PET-OMAD-S (machine-learned potential) gives V3PbC in Cmcm a shear modulus (Hill average) of 56.47 GPa, a Young's modulus (Hill average) of 149.8 GPa, a Poisson's ratio (Hill average) of 0.326, a longitudinal speed of sound in a polycrystal of 4.977 km/s, a transverse speed of sound in a polycrystal of 2.527 km/s and an elastic Debye temperature of 350.1 K. HSE06 predicts that a freestanding sheet of Si5P has a calculated band gap of 0.00 eV. r²SCAN predicts that ordered In0.5Ga0.5As0.25Sb0.75 in #166 (-2.25% uniaxial strain parallel to [0001]) (remark: doubtful) has a density of states within about 0.2 eV of the Fermi level of 0.565 states/eV per atom. PBEsol gives Ba2AgLiTe2F2 in #115 (remark: without LO-TO splitting) a highest zone-center phonon frequency of 320 cm-1. DD-PBE0 predicts that Zn4BeTe5 in #82 has a calculated band gap of 2.47 eV. As measured, Fe3Si (Fm-3m) has a volume of 11.24 Å³/atom (diffraction). PBEsol predicts that gupeiite (Fe3Si) has a volume of 10.6 Å³/atom. RS-DDH gives C14H12N2S4 in P-1 a calculated smallest direct gap of 2.079 eV. PBEsol+SOC predicts that Pt in #166 has a density of states within about 0.2 eV of the Fermi level of 1.662 states/eV per atom. WC gives SnCs2Cl4I2 in #139 (remark: doubtful: it includes the strain energy of another functional's geometry) a formation energy of -1.53 eV/atom. PBEsol gives Mg3NiO4 in Cmmm a transverse speed of sound in a polycrystal of 5.149 km/s and an elastic Debye temperature of 809.5 K. PBEsol predicts that HfZrTi2O8 in Cm (-2.4% biaxial strain in the (001) plane) has a volume of 12.5 Å³/atom. PBEsol gives AgCo4 in I4/m (+3% biaxial strain in the (001) plane, other dimensions held) a mean distance to the nearest neighbour of 2.463 Å, a shortest distance from Ag to its first shell of neighbours of 2.615 Å and a longest distance from Ag to its first shell of neighbours of 2.652 Å. r²SCAN gives SnIn3Pt4 in #139 (remark: without LO-TO splitting) a highest zone-center phonon frequency of 173 cm-1. r²SCAN gives AuPb2O2I in #166 a hole mass (harmonic mean over directions) of 0.988 m_e, a shear modulus (Hill average) of 8.96 GPa, a Young's modulus (Hill average) of 25.47 GPa, an elastic constant C11 of 66.69 GPa and an elastic constant C12 of 43.19 GPa. HSE06 gives Mg3TeSe2 in #71 ((010) plane strained biaxially by -1%) a mean electron effective mass of 0.26 m_e. HSE06 predicts that GaAuCa in #62 has a density of states within about 0.4 eV of the Fermi level of 0.361 states/eV per atom.